Simulation summary

| Compound | Space group | Theory | Remark | Energy of formation [eV per atom] | lab value |
|---|---|---|---|---|---|
| ordered In$_{0.75}$Al$_{0.25}$Sb | C2/c, No. 15 | optPBE-vdW | doubtful: it includes the strain energy of another functional's geometry | 0.04 | - |
| Co7 Mn1 | Fm$\bar{3}$m, No. 225 | OFR2 | doubtful: it includes the strain energy of another functional's geometry | 0.03 | - |
| Cu1 Hf1 In1 Pt1 | P4$_{2}$22, No. 93 | DFT (LDA) | doubtful: it includes the strain energy of another functional's geometry | -0.44 | - |
| Mo3 Ni5 | Pmm2, No. 25 | AM05 | doubtful: it includes the strain energy of another functional's geometry | 0.04 | - |
| Cu8 In5 Ni1 | Amm2, No. 38 | MACE-MPA-0 (machine-learned potential) | - | 0.05 | - |
| Al8 Cu4 Eu1 | I4/mmm, No. 139 | PBE+U | - | -0.27 | - |
| MgLu2O4 | Cmce | AM05 | doubtful: it includes the strain energy of another functional's geometry | -3.17 | - |
| Bi2 S2 Te1 | Immm, No. 71 | DFT-HSE06 | - | -0.24 | - |
| Co7 Fe1 | P4/mmm, No. 123 | PET-OMat-S (machine-learned potential) | - | 0.01 | - |
| Cr1 Mn1 Se4 | C2/m, No. 12 | r2SCAN+rVV10 | doubtful: it includes the strain energy of another functional's geometry | -0.68 | - |
| PdAuGa2 | P4/mmm | r2SCAN+SOC | - | -0.28 | - |
| Ga2 In5 N7 | R3m, No. 160 | DFT-r2SCAN | - | -0.18 | - |
| Pt1 Rh2 Sr2 | Immm, No. 71 | DFT (LDA) | doubtful: it includes the strain energy of another functional's geometry | -0.44 | - |
| MoSi2 | Pnma | DFT (LDA) | - | -0.56 | MoSi2 (I4/mmm): formation enthalpy = -132 kJ/mol (298 K, Knudsen effusion) |
| Ge1 Pb3 S3 Se1 | R3m, No. 160 | PET-OMAD-S (machine-learned potential) | - | -0.45 | - |
| Ag1 Co3 Ir2 | P3m1, No. 156 | DFT-PBEsol | - | 0.17 | - |
| Al1 Ga2 N4 Y1 | I$\bar{4}$, No. 82 | SCAN | doubtful: it includes the strain energy of another functional's geometry | -0.99 | - |
| O1 Sc2 Zn1 | R$\bar{3}$m, No. 166 | DFT-HSE06 | - | -1.61 | - |
| C1 O8 Si3 | C2, No. 5 | DFT-HSE06 | - | -2.39 | - |
| In3 S4 | R$\bar{3}$m, No. 166 | rev-vdW-DF2 | - | -0.63 | - |
| Cu1 Ga2 Zn1 | Cmcm, No. 63 | DFT-PBEsol | - | -0.02 | - |
| Co3 Ni3 Pt2 | R$\bar{3}$m, No. 166 | SCAN+rVV10 | doubtful: it includes the strain energy of another functional's geometry | -0.10 | - |
| Cr1 Pb1 Pt6 | P4/mmm, No. 123 | DFT-r2SCAN | - | -0.20 | - |
| Cu4 Sc1 Y1 Zr6 | I4mm, No. 107 | DFT (LDA) | doubtful: it includes the strain energy of another functional's geometry | -0.09 | - |
| ZnCd4Se5 | I-4 | DFT-PBEsol | - | -0.58 | - |
| Al2 B3 Ga2 N7 | R3m, No. 160 | MACE-MPA-0 (machine-learned potential) | - | -0.73 | - |
| PtCu6Al | P-6m2 | DFT-PBEsol | - | -0.16 | - |
| S2 Se1 Sn1 Zn2 | C2/m, No. 12 | r2SCAN-L | doubtful: it includes the strain energy of another functional's geometry | -0.46 | - |
| As1 In1 Na1 | C2/m, No. 12 | DFT-PBEsol | - | -0.32 | - |
| 1T-titanium disulfide | P$\bar{3}$m1, No. 164 | HSE06+D3(BJ) | doubtful: it includes the strain energy of another functional's geometry | -1.55 | formation enthalpy = -407 kJ/mol, or -1.406 eV/atom (powder, thermochemical tables of Kubaschewski et al.) |
| Al6 Ir1 Ni4 Ru1 | I4mm, No. 107 | PET-OMat-S (machine-learned potential) | - | -0.71 | - |
| Ag1 I5 Na4 | R$\bar{3}$m, No. 166 | DFT-HSE06 | - | -1.24 | - |